Computed values

Experiment gives GaO2H (Pnma) a formation enthalpy of -705.1 kJ/mol (powder, from solubility measurements and heat-capacity entropy). We ran r2SCAN on tsumgallite (GaO2H) and found that its formation energy per atom is -1.72 eV per atom.

When Ni3Ti5 (R-3m, No. 166) (double counting: fixed, bands: pbesol, kelvin: 600) is calculated with PBEsol+DMFT at 600 K with a fixed double counting, paramagnetic, the gap in the paramagnetic DMFT spectral function is 0.0 eV, the DMFT quasiparticle mass enhancement m*/mb is 1.27, the electronic specific heat coefficient γ per formula unit from dynamical mean-field theory is 34.5 mJ/(mol K²), the maximum persistent local moment μ_loc (one Cartesian component, paramagnetic DMFT) is 0.32 μB and the maximum root-mean-square z component of the instantaneous local moment in DMFT is 1.67 μB.